According to DFT (LDA), SnSi$_{5}$Ge$_{6}$ (space group Pmm2) (uniaxial [010] strain of -1.5%) has a theoretical minimum direct band gap of 0.285 eV.
According to PET-MAD-S 1.6 (machine-learned potential), Zr6CN3 (space group R3) has a lowest zone-center optical phonon frequency (negative if imaginary) of 159.5 1/cm.
According to DFT-PBE, TaNbC2 (space group P-6m2) has a θ$_{D}$^el of 487.7 K.
According to MACE-MPA-0 (machine-learned potential), GaSc2N3 (space group P3m1) has an E$_{form}$ of -1.30 eV/atom.
At the PW91 level, a sheet of HfZrO4 (+2% uniaxial strain in its plane, at right angles to a shortest lattice vector) shows a theoretical E$_{gap}$ of 4.40 eV.
At the PET-OMat-S (machine-learned potential) level, PbGeC$_{2}$ (space group P$\bar{4}$m2) (uniaxial [110] strain of -1%) shows a V/N of 15.2 A^3/atom.
At the PBE+D3(BJ) level, InGaP2 (space group P3m1) (remark: without LO-TO splitting) shows an ω$_{max}$(Γ) of 358 1/cm. Measurements on InGaP2 (alloy, F-43m) find a highest zone-centre phonon of 372 cm⁻¹ (infrared transmission).
At the DFT-PBE level, FeNiB (space group Fmmm) shows a net magnetization of 0.64 μ_B/atom.
According to DFT-PBEsol, Cd2SSe (space group R-3m) (remark: doubtful) has a N(E) within ~0.2 eV of E$_{F}$ of 0.133 states/eV per atom.
According to DFT-PBE, RbBa$_{4}$Sb$_{3}$O (space group I4/mcm) (under biaxial strain of -2% in the (001) plane) has a strain-induced change in total energy of 5.149 meV per atom and an average in-plane normal stress (+ tensile, − compressive) of -1.086 GPa.
According to DFT-PBEsol, SrAl$_{2}$TiO$_{6}$ (space group P4/mmm) has a V/N of 9.8 A^3/atom.
According to DFT-PBEsol, double perovskite LiLa$_{2}$TaO$_{6}$ has a shortest O–neighbor distance in the first coordination shell of 1.985 Å and a largest O–ligand distance in the first coordination shell of 2.460 Å.
According to DFT (r2SCAN), Na4HgSb2 (space group R-3m) (remark: doubtful) has a static dielectric constant of 9.8.
At the DFT-PBEsol level, Na$_{5}$NiSC$_{2}$ (space group P4/mmm) shows a D$_{calc}$ of 1.978 g/cm3, an average nearest-neighbor distance of 2.272 Å, a lattice constant a of 4.866 Å, a c of 8.146 Å and a first-shell ⟨d⟩ at the C site of 1.678 Å.
According to GFN1-xTB (tight binding), zinc-blende GaAs (space group F$\bar{4}$3m) (remark: without LO-TO splitting) has an ω$_{max}$(Γ) of 213 1/cm. In experiments on GaAs (F-43m), the highest zone-centre phonon is 267.5 cm⁻¹ (zone-centre TO phonon).
At the rSCAN level, WMoO6 (space group P21) (-3% biaxial strain in the (001) plane) (remark: doubtful) shows an electron effective mass of 0.37 m_0.
At the DFT-PBEsol level, Pb$_{2}$ZrTiO$_{6}$ (space group Amm2) shows a V/N of 13.6 A^3/atom.
At the DFT (r2SCAN) level, TiPN$_{3}$ (space group Amm2) shows an E$_{form}$ of -1.04 eV/atom.
At the DFT (r2SCAN) level, Cs3CdBr5 (space group I4/mcm) shows an electron effective mass of 0.49 m_0.
At the PBEsol+U level, KAlTi$_{2}$O$_{6}$ (space group Pmm2) shows an electron effective mass of 0.98 m_0.
According to GW (G0W0@PBE), Hf$_{2}$SnSiO$_{8}$ (space group I$\bar{4}$m2) has a theoretical E$_{gap}$ of 5.16 eV.
According to DFT-PBE, VN (space group P63/mmc) (remark: doubtful: it includes the strain energy of another functional's geometry) has an E$_{form}$ of -1.31 eV/atom. Experimentally, VN (B1, Fm-3m) has a formation enthalpy of -217.3 kJ/mol.
At the DFT-PBE level, GaPb$_{3}$ (space group Fm$\bar{3}$m) (remark: doubtful) shows a N(E) within ~0.2 eV of E$_{F}$ of 0.637 states/eV per atom and a Fermi velocity averaged over the Fermi surface of 9.441 10⁵ m/s.
At the DFT (LDA) level, an atomically thin sheet of TiZrP2Cl2 (remark: doubtful) shows a N(E) within ~0.2 eV of E$_{F}$ of 0.132 states/eV per atom.
At the PET-MAD-S 1.6+D3(BJ) (machine-learned potential) level, In$_{6}$P$_{4}$SbAs (space group Pm) shows a V/N of 27.1 A^3/atom.
At the WC level, Ta$_{2}$NbSi$_{6}$ (space group C222) (under +4.5% shear between [100] and [001]) shows a N(E) within ~0.2 eV of E$_{F}$ of 0.376 states/eV per atom.
At the DFT-PBE level, Ho$_{7}$Cr$_{4}$Sn$_{13}$ (space group Pm) shows a V/N of 24.7 A^3/atom.
According to MACE-MPA-0 (machine-learned potential), SrIn$_{2}$As$_{2}$ (space group P6$_{3}$/mmc) (uniaxial [11$\bar{2}$0] strain of -1.2%) has a V/N of 29.2 A^3/atom.
According to BLYP, 8H-SiC (space group P63mc) (+3% biaxial strain in the (0001) plane) has a V/N of 11.4 A^3/atom. In experiments on unstrained SiC (8-layer polytype, P63mc), the volume is 10.34 Å³/atom (diffraction).
At the rSCAN level, portlandite CaH$_{2}$O$_{2}$ (under biaxial strain of -1.5% in the (0001) plane) shows an electron effective mass of 0.49 m_0.
At the DFT (r2SCAN) level, MgSnO$_{2}$ (space group Imma) (Imma atomic arrangement) shows a theoretical E$_{gap}$ of 2.08 eV.
According to PW91, ZrHfGe2 (space group Pmmn) has a theoretical E$_{gap}$ of 0.00 eV.